Computed values

With r²SCAN+D3(BJ), we obtain for triclinic Mg2Ca7SN5 [P1] (pair in the close arrangement) a theoretical largest Eg near the Fermi energy of 1.228 eV and a theoretical E_gap (HOMO-LUMO) of 0.323 eV.

With DFT-HSE06, we obtain for a Sb_P center (site 2 of 2) in monoclinic Mg2Si2P3As [C2] (1 out of 12) a theoretical largest Eg near the Fermi energy of 1.813 eV and a theoretical E_gap (HOMO-LUMO) of 1.813 eV.

Calculations on rhombohedral GST-124 [R3m] with B1WC (remark: doubtful) yield a theoretical largest Eg near the Fermi energy of 0.676 eV and a theoretical E_gap (HOMO-LUMO) of 0.676 eV.

With DFT-PBEsol, we obtain for a N_O center (site 4 of 6) in triclinic MnRbO2 [P-1] (1 out of 12) (remark: not the ground state) a theoretical largest Eg near the Fermi energy of 0.630 eV and a theoretical E_gap (HOMO-LUMO) of 0.630 eV.

Measurements on GaP (P63mc) find a band gap of 2.19 eV (nanostructure, film, 10 K, photoluminescence excitation). With DFT-PBEsol, we obtain for an Ir_Ga center in wurtzite gallium monophosphide (1 out of 18) a theoretical largest Eg near the Fermi energy of 0.461 eV and a theoretical E_gap (HOMO-LUMO) of 0.000 eV.

Experiment gives undoped Mg3V2O8 (Cmce) an optical gap of 3.85 eV (fundamental absorption boundary, optical absorption). With CAM-B3LYP, we obtain for a Co_V center in orthorhombic magnesium orthovanadate [Cmce] (1 out of 4) a theoretical largest Eg near the Fermi energy of 6.046 eV and a theoretical E_gap (HOMO-LUMO) of 6.046 eV.

With DFT-HSE06, we obtain for a neutral Bi-on-In antisite in Bi3InS6 [Cmc21] (40-atom cell) a theoretical largest Eg near the Fermi energy of 1.843 eV and a theoretical E_gap (HOMO-LUMO) of 1.843 eV.

With DFT-HSE06, we obtain for a S_F center (site 3 of 3) in rhombohedral uranium tetrafluoride oxide [R3m] (1 out of 24) a theoretical largest Eg near the Fermi energy of 2.276 eV, a theoretical E_gap (HOMO-LUMO) of 2.276 eV, a net spin magnetization integrated over the cell of 1 Bohr magnetons and a largest on-site spin moment of 0.562 Bohr magnetons.